First-principles data

Ta2NbP3 [P-3m1, trigonal]
functional: PET-OMat-S (machine-learned potential)
Voigt–Reuss–Hill shear modulus: 72.32 GPa
modulus of elasticity (Hill average): 190.8 GPa
C11: 267.6 GPa
C12: 109.7 GPa
C13: 148.6 GPa
C33: 233.5 GPa

Cd2GeSiO6 [R3], +2.4% uniaxial strain along [0001], other dimensions held
functional: DFT-PBEsol
ε_s: 14

ordered PbSi0.5Ge1.5 [P3m1, trigonal]
functional: PET-OMat-S (machine-learned potential)
bulk elastic modulus: 44 GPa

Li2TaNbO6 [C2, monoclinic], -2.25% biaxial strain in the (001) plane, other dimensions held
functional: MACE-MPA-0 (machine-learned potential)
elastic strain energy: 9.862 meV atom⁻¹
average in-plane normal stress (+ tensile, − compressive): -5.809 GPa

Cu2PbO2 [C2/c, monoclinic], -2.25% biaxial strain in the (010) plane, other dimensions held
functional: DFT-HSE06
calculated electronic band gap: 1.5 eV
expt.: unstrained Cu2PbO2 (C2/c): band gap = 1.7 eV (powder, optical measurement)

Ba2TiSnO6 [Fm-3m, cubic], +1.6% biaxial strain in the (001) plane
functional: DFT-r2SCAN
V/N: 14 Å^3/atom

ordered Hf0.25Ti0.75 [P-6m2, hexagonal]
functional: DFT-PBEsol
D_calc: 7.411 g/cm3
avg. NN distance r_NN: 2.863 Å
unit-cell edge length a: 2.983 Å
c: 9.366 Å
average nearest-neighbor distance at the 12-coordinate Ti site: 2.931 Å

indium oxychloride (InOCl), 2D sheet
functional: DFT-r2SCAN
calculated min. direct gap: 3.632 eV

MgCdCoO3 [P3m1, trigonal]
functional: DFT-PBEsol
magnetization M: 0.5 μB per atom

Ge2SnTiO6 [P4/mmm, tetragonal]
functional: AM05
lowest zone-center optical phonon frequency (negative if imaginary): -246.4 1/cm

ordered IrSi0.25Ge0.75 [Cm, monoclinic]
functional: DFT-PBE
enthalpy of formation: -0.2 eV per atom

ReMoTe4, 2D sheet
functional: DFT-r2SCAN
D(E) averaged from about 0.2 eV below to about 0.2 eV above E_F: 0.334 states/eV per atom

TlHClF [Ima2, orthorhombic]
functional: DFT-PBEsol
D_calc: 5.325 g/cm3
avg. NN distance r_NN: 1.697 Å
unit-cell edge length a: 7.445 Å
lattice parameter b: 6.604 Å
c: 6.592 Å
average nearest-neighbor distance at the 12-coordinate Tl site: 3.264 Å

GeSi5 [P3m1], +2% uniaxial strain along [0001]
functional: PET-OMAD-S (machine-learned potential)
elastic strain energy: 3.826 meV atom⁻¹
longitudinal stress in uniaxial tension (+) or compression (−): 2.957 GPa

AuZn2Sn2 [Ccc2]
functional: DFT-PBE
V/N: 22 Å^3/atom

MgCd2ZnSe4 [R3m, rhombohedral]
functional: DFT-r2SCAN
hole eff. mass (directional harmonic avg.): 0.324 mₑ